Calculated properties

LDA gives Ta₂Nb₂CN₃ (Cm, monoclinic) a density of states within about 0.2 eV of the Fermi level of 0.327 states/eV per atom.

HSE gives Pb3Mg5S8 (P3m1) a calculated smallest direct gap of 1.898 eV.

r²SCAN predicts that Mg₃V₂O₈ (Cmce, orthorhombic) has a hole mass (harmonic mean over directions) of 3.561 m_e.

HSE predicts that HgS (I-4m2, tetragonal) has a hole mass (harmonic mean over directions) of 0.108 m_e.

SevenNet-0 (machine-learned potential) gives Mn3Sn (Fm-3m) (remark: not the ground state) a volume of 14 Å³ per atom. Experiment gives Mn3Sn (P63/mmc) a volume of 15.77 Å³/atom (diffraction).

r²SCAN predicts that Pd₂Pt₆Si (Immm, orthorhombic) (-0.5% uniaxial strain along [010]) has a volume of 15 Å³ per atom.

OFR2 predicts that Hf2Mn3Fe (R-3m) (remark: doubtful: it includes the strain energy of another functional's geometry) has an energy of formation of -0.3 eV per atom.

MACE-MPA-0 (machine-learned potential) gives In₂BiSbO₈ (Immm, orthorhombic) a volume of 13 Å³ per atom.